YbFe2O4 (R-3m) | vdW-DF2 | volume 13.4 Å³ per atom [measured: volume 12.33 Å³/atom (diffraction)]
GaN | PBEsol, harmonic, on the crystal relaxed again in that (remark: without LO-TO splitting) | ω_max(Γ) 678 cm⁻¹ [measured: highest zone-centre phonon 692 cm⁻¹ (300 K, inelastic x-ray scattering)]
mullite-type BiMn2O5 | revPBE | electronic contribution to the dielectric constant 9.19
O'3-NaNiO2 (#12) | AM05 | lattice parameter along the a axis 5.424 angstrom | b 2.820 angstrom | c-axis lattice parameter 5.558 angstrom | unit-cell angle β 111.26 deg [measured: a = 5.321, b = 2.844, c = 5.582 Å (powder diffraction, on the paper's own axes)]
perovskite KZnF3 (Pm-3m) | PBE | orientation-averaged shear modulus G 32.9 GPa | Young's modulus (isotropic average) 85.3 GPa | isotropic Poisson's ratio 0.297 | C11 116 GPa | C12 47.2 GPa | C13 47.2 GPa [measured: shear modulus 39.2 GPa (perovskite, 295 K, Hill average of measured single-crystal constants, ultrasonic pulse), Poisson's ratio 0.289 (cubic perovskite, 295 K, Hill average of measured single-crystal elastic constants, ultrasonic pulse), C11 134.5 GPa, C12 52.7 GPa]
chalcopyrite CuAlSe2 | SCAN | formation energy per atom -0.72 eV/atom
CsPbI2Br (Pnma) | PBEsol | volume 43.9 Å³ per atom [measured: CsPbI2Br (P21/m): volume 48.16 Å³/atom (295 K, diffraction)]
B11 ZrAg (P4/nmm) | r²SCAN-L | formation energy per atom -0.10 eV/atom
uraninite (UO2) | r²SCAN | calculated minimum direct band gap 0.46 eV [measured: band gap 1.87 eV (approximate value)]
K3Mo10O30 (#12) | revPBE+D3 | longitudinal sound speed cl 4.77 km/s | transverse speed of sound 2.85 km/s | Debye temperature TD 352 K [measured: K0.30MoO3 (alloy, C2/m): Debye temperature 320 K (calorimetric, low-temperature specific heat)]
half-Heusler TiCoSb | rev-vdW-DF2 | lattice parameter along the a axis 5.859 angstrom [measured: a = 5.883 Å (C1b half-Heusler, X-ray powder diffraction)]
spherocobaltite (CoCO3) | r²SCAN+U, Reuss's bound at 300 K | incompressibility 121 GPa [measured: bulk modulus 125 GPa]
corundum-type Ti2O3 | revTPSS | orientation-averaged shear modulus G 88.0 GPa | Young's modulus (isotropic average) 233 GPa | isotropic Poisson's ratio 0.327 | C11 342 GPa | C12 168 GPa | C13 173 GPa [measured: shear modulus 94.5 GPa, Poisson's ratio 0.302 (α-Al2O3 type, 296 K, Hill average of single-crystal constants, ultrasonic pulse)]
rocksalt NaH | B3LYP | lattice parameter along the a axis 4.808 angstrom [measured: a = 4.88 Å (rock salt, X-ray diffraction)]
Ba4B11O20F (Cmc21) | r²SCAN | lattice parameter along the a axis 18.843 angstrom | b 10.728 angstrom | c-axis lattice parameter 8.652 angstrom [measured: a = 18.811, b = 10.715, c = 8.603 Å (296 K, diffraction, on the paper's own axes)]
Nd2Zr2O7 (Fd-3m) | HSE06+D3 | lattice parameter along the a axis 10.608 angstrom [measured: a = 10.674 Å (pyrochlore, 290 K, synchrotron powder XRD)]
LuSi (Cmcm) | PET-OMATPES (a learned potential that was trained on r²SCAN), at its own relaxed structure and not DFT's | formation energy per atom -0.84 eV/atom
CsSbSe2 (P21/c) | MS2 | calculated energy gap 1.48 eV
chalcopyrite AgGaSe2 | vdW-DF2 | orientation-averaged shear modulus G 13.9 GPa | Young's modulus (isotropic average) 37.4 GPa | isotropic Poisson's ratio 0.344 | C11 54.5 GPa | C12 34.3 GPa | C13 34.1 GPa [measured: C11 80.1 GPa (inelastic neutron scattering), C12 51.6 GPa (inelastic neutron scattering), C13 52.6 GPa (inelastic neutron scattering)]
TaCl3 (#12) | rev-vdW-DF2 | formation energy per atom -1.35 eV/atom [measured: TaCl3 (phase not stated): formation enthalpy -581.6 kJ/mol (298 K)]
2H-WSe2 (#194) | r²SCANh (remark: the highest of several in any direction) | longitudinal-optical (LO) phonon frequency at the Brillouin zone center 314 cm⁻¹
B2 ZrCo | LAK | spin moment of zirconium 0.36 Bohr magnetons | spin moment of cobalt 1.74 Bohr magnetons
NaV2O4 (#15) | optB88-vdW | formation energy per atom -2.48 eV/atom
GdAg2 (I4/mmm) | LDA | volume 20.2 Å³ per atom [measured: volume 21.84 Å³/atom (diffraction)]
Sc5Pb3 (P63/mcm) | HSEsol | total magnetic moment per atom 0.00 μB per atom
Na2Te (#225), r2SCAN+rVV10 optimized structure | PBE0 | calculated energy gap 3.57 eV
CaFeSi2O6 (C2/c) | RPBE (remark: in its own antiferromagnetic order) | total magnetic moment per atom 0.00 μB per atom
α-GeS | BEEF-vdW | lattice parameter along the a axis 11.127 angstrom | b 3.666 angstrom | c-axis lattice parameter 4.607 angstrom [measured: a = 10.481, b = 3.646, c = 4.299 Å (diffraction, on the paper's own axes)]
Cs3Sb2Br9 (#164) | r²SCAN+rVV10, corrected for spin-orbit coupling | formation energy per atom -1.34 eV/atom
YbCl2 (#61) | PET-OMat (a learned potential that was trained on PBE), at its own relaxed structure and not DFT's | volume 22.6 Å³ per atom [measured: volume 25.61 Å³/atom (diffraction)]
C15 TaCo2 (Fd-3m) | PBEsol | volume 12.2 Å³ per atom [measured: volume 12.59 Å³/atom (diffraction)]
ErVO4 (#141) | vdW-DF-cx | orientation-averaged shear modulus G 54.2 GPa | Young's modulus (isotropic average) 145 GPa | isotropic Poisson's ratio 0.334 | C11 266 GPa | C12 53.9 GPa | C13 88.6 GPa [measured: C11 256.6 GPa (Brillouin scattering), C12 53 GPa (Brillouin scattering), C13 79 GPa (Brillouin scattering)]